Calculated properties

1. GaVO3 (R3c, #161): r²SCAN+U E_f -2.3 eV/atom
2. Co5Al2Te3 (P63/mmc, #194): r²SCAN+rVV10 E_f -0.1 eV/atom
3. CrP (Pnma): r²SCAN E_f -0.6 eV/atom [measured: formation enthalpy = -124.2 kJ/mol (298.15 K, chemical vapour transport equilibria)]
4. Na2MnCr2Se6 (C2/m, #12): r²SCAN E_f -1.0 eV/atom
5. CoRhBi (F-43m, #216): r²SCAN+rVV10 E_f 0.3 eV/atom
6. AgInSn2SiN4 (P21/c, #14): r²SCAN+rVV10 E_f -0.2 eV/atom
7. LiCoMnO4 (Imma, #74): r²SCAN+U E_f -1.8 eV/atom
8. GaMo3N5 (P-6m2, #187): r²SCAN E_f -0.4 eV/atom
9. Y3AlSb4 (P3m1, #156): r²SCAN+rVV10 E_f -1.1 eV/atom
10. InZr3N5 (P-1): r²SCAN E_f -1.4 eV/atom
11. Sc2SeS2 (C2/m, #12): r²SCAN+rVV10 E_f -2.1 eV/atom
12. AuTaSe (C2/m): r²SCAN+rVV10 E_f -0.4 eV/atom
13. TlBaF5 (P212121, #19): r²SCAN+rVV10 E_f -3.0 eV/atom
14. Hf5Ti2B2 (Pmmn, #59): r²SCAN E_f -0.4 eV/atom
15. NaSc2Ti2VN6 (P-3m1, #164): GGA-PBEsol E_f -1.6 eV/atom
16. WRe4OsC4 (P-6m2, #187): r²SCAN E_f 0.0 eV/atom
17. skutterudite RhAs3: r²SCAN E_f -0.5 eV/atom
18. Hg2Zn3O5 (P21): r²SCAN+rVV10 E_f -1.1 eV/atom
19. Mn3S4 (C2/m, #12): r²SCAN+rVV10 E_f -0.9 eV/atom
20. Ca2MgO3 (Imm2, #44): r²SCAN E_f -3.1 eV/atom
21. Gd3Nb4O3 (Pm): r²SCAN E_f -1.8 eV/atom
22. La2Mo2Te5 (Pmma): r²SCAN+rVV10 E_f -1.1 eV/atom
23. MgMo2O4 (I-4m2): r²SCAN E_f -2.1 eV/atom
24. Ag2HfIrO5 (C2/m, #12): r²SCAN E_f -1.4 eV/atom
25. NbO2 (I4/mmm): GGA-PBEsol E_f -2.4 eV/atom [measured: Nb2O4 (I41/a): formation enthalpy = -387.8 kcal/mol (298 K)]
26. Hf3O5 (Cc, #9): r²SCAN E_f -3.5 eV/atom
27. CuFeRh2O5 (P63/mmc, #194): r²SCAN+U+rVV10 E_f -1.1 eV/atom
28. CdBr2Cl3 (P1, #1): r²SCAN+rVV10 E_f -0.7 eV/atom
29. CaCr2O4 (Pmma, #51): HSE E_f -2.6 eV/atom [measured: CaCr2O4 (phase not stated): formation enthalpy = -1830 kJ/mol, or -2.709 eV/atom (298 K)]
30. RuSbTe4 (P21/m): r²SCAN+rVV10 E_f -0.2 eV/atom
31. LiAl(CO3)2·10H2O (P-1, #2): r²SCAN+rVV10 E_f -1.3 eV/atom
32. ZnGaSi2P4 (P1): r²SCAN+rVV10 E_f -0.3 eV/atom